First-principles data

MACE-MPA-0 (machine-learned potential) run on RbIBr₂ (#194) finished: ΔEf = -1.12 eV/atom
DFT (r2SCAN) run on PbCdSSe (#186) finished: ΔEf = -0.60 eV/atom
SevenNet-0+D3(BJ) (machine-learned potential) run on Cs₂TeO₄ (#121) finished: ΔEf = -1.44 eV/atom
HSE06+D3(BJ) run on Sc₂Se₃ (#164) (remark: doubtful: it includes the strain energy of another functional's geometry) finished: ΔEf = -1.93 eV/atom
DFT (PBEsol) run on HfRuRh₂B (#123) finished: ΔEf = -0.67 eV/atom
SevenNet-0 (machine-learned potential) run on IrGe (#62) finished: ΔEf = -0.35 eV/atom [lab value: formation enthalpy -66.21 kJ/mol (direct synthesis calorimetry)]
DFT (PBEsol) run on Sc₂VMoGa₂ (#115) finished: ΔEf = -0.40 eV/atom
PET-MAD-S 1.6 (machine-learned potential) run on Pb₃S₂I₂ (#12) finished: ΔEf = -0.80 eV/atom
hybrid DFT (HSE06) run on Cr3Si-type Mo₃Al finished: ΔEf = -0.24 eV/atom
hybrid DFT (HSE06) run on LaBiCu2O2Te2 (P4mm) finished: ΔEf = -1.32 eV/atom
DFT (LDA) run on AgBiF₄ (#141) (remark: doubtful: it includes the strain energy of another functional's geometry) finished: ΔEf = -2.05 eV/atom
PET-MAD-S 1.6 (machine-learned potential) run on Ca₂Pt₃Si (#166) finished: ΔEf = -1.09 eV/atom